Simulation summary

PBEsol+D4 gives Cs3FO4Se (P-43m) (on the lattice of Cs3TeO4F) (remark: without LO-TO splitting) an ω_max(Γ) of 813 cm⁻¹.

PET-OMat-S (machine-learned potential) predicts that AgBiSr (P63mc) (remark: without LO-TO splitting) has an ω_max(Γ) of 124 cm⁻¹.

SevenNet-l3i5 (machine-learned potential) gives Cu3HgS3Te (R3m) (remark: without LO-TO splitting) an ω_max(Γ) of 328 cm⁻¹.

MACE-MPA-0 (machine-learned potential) gives SrAuZnGa (R3m) (remark: without LO-TO splitting) an ω_max(Γ) of 174 cm⁻¹.

HSE06+D3 gives Cl2SZn2 (P-3m1) (remark: without LO-TO splitting) an ω_max(Γ) of 296 cm⁻¹.

r2SCAN meta-GGA predicts that LaYSc2Au4Si4 (C2/m) (remark: without LO-TO splitting) has an ω_max(Γ) of 353 cm⁻¹.

PET-OMat-S+D3(BJ) (machine-learned potential) gives Bi3SbSe2Te4 (R3m) (remark: without LO-TO splitting) an ω_max(Γ) of 169 cm⁻¹.

DFT (PBEsol) predicts that Pb2Se3Sn (P21/m) (remark: without LO-TO splitting) has an ω_max(Γ) of 153 cm⁻¹.

r2SCAN meta-GGA gives Ag2AuCaY2 (I4mm) (remark: without LO-TO splitting) an ω_max(Γ) of 195 cm⁻¹.

PET-OMat-S (machine-learned potential) predicts that V2Co (I4/mcm) (on the lattice of Ta2Co) (remark: without LO-TO splitting) has an ω_max(Γ) of 236 cm⁻¹.

SevenNet-0 (machine-learned potential) gives Ag3AuCu2Sn2 (Amm2) (remark: without LO-TO splitting) an ω_max(Γ) of 159 cm⁻¹.

DFT (PBEsol) gives C3GeSi3Sn5 (Cm) (-1% biaxial strain in the (010) plane) (remark: without LO-TO splitting) an ω_max(Γ) of 589 cm⁻¹.

r2SCAN meta-GGA gives Al5Mn (P-62m) (+1.5% biaxial strain in the (0001) plane, other dimensions held) (remark: without LO-TO splitting) an ω_max(Γ) of 412 cm⁻¹.

PET-OMAD-S (machine-learned potential) predicts that Ti6PdCu (Pm-3) (remark: without LO-TO splitting) has an ω_max(Γ) of 269 cm⁻¹.

DFT (PBEsol) predicts that Al4As3In3P4 (R3m) (at 3 GPa) (remark: without LO-TO splitting) has an ω_max(Γ) of 462 cm⁻¹.

SOGGA11 gives AgAsIn2S2 (I-4m2) (at 4 GPa) (remark: without LO-TO splitting) an ω_max(Γ) of 305 cm⁻¹.

PET-OMat-S (machine-learned potential) predicts that BaAg2GeSSe3 (P1) (-2% uniaxial strain along [100]) (remark: without LO-TO splitting) has an ω_max(Γ) of 350 cm⁻¹.

As measured, OZn (P63mc) has a highest zone-centre phonon of 552 cm⁻¹ (the silent B1 mode, at 10 K, by inelastic neutron scattering, on a single crystal). rigid-ion Morse (force field) predicts that wurtzite OZn (-1.2% biaxial strain in the (10-10) plane) (remark: without LO-TO splitting) has an ω_max(Γ) of 665 cm⁻¹.

r2SCAN meta-GGA predicts that Ag2CuSbTe4 (I-42m) (+1% uniaxial strain along [100]) (remark: without LO-TO splitting) has an ω_max(Γ) of 169 cm⁻¹.

DFT (PBEsol) predicts that Sr2GeAl7 (P-4m2) (remark: without LO-TO splitting) has an ω_max(Γ) of 370 cm⁻¹.

HSE06 hybrid DFT gives Cd2In2S8Zn3 (F222) (remark: without LO-TO splitting) an ω_max(Γ) of 336 cm⁻¹.

DFT (PBEsol) gives Al4Mo3Nb (Pm) (remark: without LO-TO splitting) an ω_max(Γ) of 371 cm⁻¹.

DFT (PBEsol) predicts that TaNb3Mo4 (Pmmm) (+1.6% uniaxial strain along [010], other dimensions held) (remark: without LO-TO splitting) has an ω_max(Γ) of 250 cm⁻¹.

SevenNet-0 (machine-learned potential) gives GeMoNi (P-6m2) (remark: without LO-TO splitting) an ω_max(Γ) of 234 cm⁻¹.

r2SCAN meta-GGA predicts that AsNbP (C2/m) (+3.6% shear strain between [001] and [010]) (remark: without LO-TO splitting) has an ω_max(Γ) of 375 cm⁻¹.

DFT-LDA predicts that BeHSbSr (P3m1) (-1.5% uniaxial strain along [0001]) (remark: without LO-TO splitting) has an ω_max(Γ) of 1498 cm⁻¹.

r²SCAN+D3(BJ) predicts that HfS2Se4Zr2 (P3m1) (+0.75% biaxial strain in the (0001) plane) (remark: without LO-TO splitting) has an ω_max(Γ) of 317 cm⁻¹.

DFT (PBEsol) predicts that Ga5BAs6 (Pmm2) (remark: without LO-TO splitting) has an ω_max(Γ) of 581 cm⁻¹.

r2SCAN meta-GGA predicts that HfOPb2S3 (Immm) (remark: without LO-TO splitting) has an ω_max(Γ) of 485 cm⁻¹.

r2SCAN meta-GGA gives alpha-VIr (Cmmm) (+2.4% uniaxial strain along [010]) (remark: without LO-TO splitting) an ω_max(Γ) of 348 cm⁻¹.

DFT (PBEsol) gives BaBi2CaI2O4 (Amm2) (remark: without LO-TO splitting) an ω_max(Γ) of 520 cm⁻¹.

DFT (PBEsol) gives Au4Bi4SiSn (Pm) (+0.75% biaxial strain in the (001) plane) (remark: without LO-TO splitting) an ω_max(Γ) of 310 cm⁻¹.